[HSE12s] Mn2GeSe4 [No. 121], uniaxial strain ∥ [001]: -0.8%: effective mass of electrons = 0.58 m0
[HSE06] ordered RuSi0.75Ge0.25 [No. 146], uniaxial strain ∥ [1-100]: +2.4%: V/N = 13.3 Å^3/atom
[DSH] BaIn2O4 [I4/mmm]: calculated electronic band gap = 3.27 eV; vs experiment: BaIn2O4 (monoclinic, P21/c): band gap = 2.8 eV (powder, diffuse reflectance)
[r²SCAN+D3(BJ)] NbPt3S3Se5 [No. 156], uniaxial strain ∥ [0001]: +0.75%: density of states within about 0.4 eV of the Fermi energy = 0.292 states/eV per atom, E_strain = 0.078 meV/atom, uniaxial stress σ (positive in tension) = 0.183 GPa
[PBEsol] L21 TiFe2Ga, (001) plane strained biaxially by +1.5%, remaining dimensions unchanged: mean carrier speed at the Fermi energy = 1.925 10⁵ m/s, degree of spin polarisation around E_F = -82.38 %, maximum spin magnetic moment on a single atom = 0.612 Bohr magnetons, E_strain = 7.107 meV/atom, direction-averaged in-plane stress σ_ip (positive for tension) = 6.691 GPa
[r2SCAN] GeSe2 (germanium diselenide) [No. 43], sheared by +3.6% between the [100] and [010] axes: effective mass of electrons = 1.11 m0
[PET-OMat-S (machine-learned potential)] Co4Ni [No. 71], +1% equibiaxial strain in (100): V/N = 11.0 Å^3/atom
[PET-MAD-S 1.6 (machine-learned potential)] HfZrAg [No. 107]: shear modulus (VRH average) = 46.55 GPa, E_VRH = 120.9 GPa, ΔE relative to P4/nmm = -5.16 meV/atom, VRH Poisson's ratio = 0.299, longitudinal acoustic velocity (polycrystalline average) = 4.028 km/s, shear sound speed (polycrystalline) = 2.158 km/s
[HSE06+D3] CH8AsN3O4 [No. 14], under an applied pressure of 8 GPa: V/N = 7.4 Å^3/atom; vs experiment: CH8AsN3O4 (P21/c) at ambient pressure: volume = 9.58 Å³/atom (295 K, diffraction)
[LDA] Cu3Al2InSe6 [No. 5] (remark: doubtful: it includes the strain energy of another functional's geometry): ΔH_f = -0.44 eV atom⁻¹
[r2SCAN] YSc2Hf3N6 [No. 12]: ΔH_f = -2.12 eV atom⁻¹
[mTASK] Ga4S2Se3Te [No. 6]: optical reflectivity at a wavelength of 589 nm = 23.01 %, RI at 589 nm = 2.795, Im(ñ) at 589 nm = 0.345, RI at 193 nm = 2.373, Im(ñ) at 193 nm = 1.473
[r2SCAN] ZrNb [No. 25]: V/N = 20.4 Å^3/atom
[LC-ωPBE] SiSSe [No. 14]: calculated electronic band gap = 8.87 eV
[DD-r²SCANH] CH4N2Se [No. 113], (001) plane strained biaxially by +3%, remaining dimensions unchanged: calculated lowest direct bandgap = 6.639 eV
[PBEsol] YbNiIn5 [No. 123] (remark: doubtful): density of states within about 0.2 eV of the Fermi energy = 0.369 states/eV per atom
[PBEsol] NaBeAs [P63/mmc], -2% biaxial strain in the (10-10) plane: lowest optical phonon frequency at Γ (imaginary shown as negative) = 70.85 cm⁻¹, ε_∞ (isotropic average) = 8.455, zero-frequency electronic refractive index (directional average) = 2.908
[HISS] UCo4Ga [F-43m]: density of states within about 0.2 eV of the Fermi energy = 0.469 states/eV per atom
[evGW0@r²SCAN] GaBPAs [No. 160], (0001) plane strained biaxially by +2.4%, remaining dimensions unchanged: calculated lowest direct bandgap = 1.835 eV
[r2SCAN] Sc2SbTe [R-3m]: unit cell dimension a = 4.165 Å, unit-cell edge length c = 20.49 Å, D_calc = 5.492 g/cc, mean NN distance = 2.924 Å
[r²SCAN+rVV10] As2Ga2S3Te3 [No. 160], +0.5% equibiaxial strain in (0001) (remark: doubtful: the average over energy may be far from the value at the Fermi level itself, and can even change the other way): density of states within about 0.2 eV of the Fermi energy = 0.119 states/eV per atom
[PBEsol] Nb4Ni3 [No. 191]: lowest optical phonon frequency at Γ (imaginary shown as negative) = 118.2 cm⁻¹
[PET-OMat-S (machine-learned potential)] Rb2K2HgP2 [No. 166]: lowest optical phonon frequency at Γ (imaginary shown as negative) = 41.46 cm⁻¹
[PBEsol+D3] HgIn2Se4 (mercury indium selenide) [No. 82]: ΔH_f = -0.50 eV atom⁻¹
[r2SCAN] HfZrSi4C6 [No. 8], (001) plane strained biaxially by +2%, remaining dimensions unchanged: hole conductivity effective mass (directional harmonic mean) = 0.894 m0, direction-averaged in-plane stress σ_ip (positive for tension) = 8.541 GPa
[r2SCAN] Li4UO5 [I4/m], +0.75% biaxial strain in the (001) plane: E_strain = 0.543 meV/atom, direction-averaged in-plane stress σ_ip (positive for tension) = 1.142 GPa
[PET-OMat-S (machine-learned potential)] YPd2Al3 [No. 191] (remark: without LO-TO splitting): highest phonon wavenumber at q = 0 (without LO–TO splitting) = 437 cm⁻¹
[HSE06] ordered Zn0.5Mg0.5Se [No. 8], ordered variant in Cm: V/N = 24.7 Å^3/atom
[r²SCAN+D3(BJ)] C2H4S2 [No. 33]: calculated lowest direct bandgap = 2.349 eV
[PBEsol] rhombohedral Al4C3 [R-3m]: effective mass of electrons = 0.34 m0
[r2SCAN] Sr8Ir4CoCu3 [No. 160]: net magnetic moment μ = 0.19 μ_B/atom
[r2SCAN] TiNbO4 [I-4m2], on the lattice of HfNbO4: degree of spin polarisation around E_F = 77.93 %, maximum spin magnetic moment on a single atom = 0.610 Bohr magnetons